Computed values

## NbI5 (space group P-1)
vdW-DF3-opt2 results
volume: 37.2 A^3/atom
experimental value: volume 37.95 Å³/atom (diffraction)